DFT results

Formula; Space group; System; Functional; Electron-phonon coupling parameter λ_el-ph; measured
kotulskite (PdTe); #194; -; linear response in r2SCAN; 0.80; electron–phonon coupling constant 0.7 (polycrystal, by McMillan's formula, McMillan formula from Tc and a Debye temperature of 200 K)
rhombohedral C3SiTi4; #166; -; linear response in r2SCAN; 0.21; -
Ti4NbN4; I4/m; spin-orbit: if heavy; linear response in r2SCAN; 0.51; -
Ti4O7; C2/m; spin-orbit: if heavy; linear response in r2SCAN; 0.47; -
rhombohedral palladium gold hydride (PdAuH); #160; -; linear response in r2SCAN; 0.32; -
tetragonal intermetallic PdPb2Bi2; #129; -; linear response in r2SCAN; 1.59; -
rhombohedral ordered Ga0.25Al0.75; #166; spin-orbit: if heavy; linear response in r2SCAN; 0.54; -
hexagonal scandium copper silicide (Sc2CuSi3); #187; spin-orbit: if heavy; linear response in r2SCAN; 0.39; -
Ti2GaN; P63/mmc; spin-orbit: if heavy; linear response in r2SCAN; 0.30; -
orthorhombic tantalum molybdenum sulfide (TaMo2S6); #63; -; linear response in r2SCAN; 0.45; -
CoNiGe4; P4/mmm; spin-orbit: if heavy; linear response in r2SCAN; 0.32; -
tetragonal aluminum silicide (AlSi2); #141; spin-orbit: if heavy; linear response in r2SCAN; 0.45; -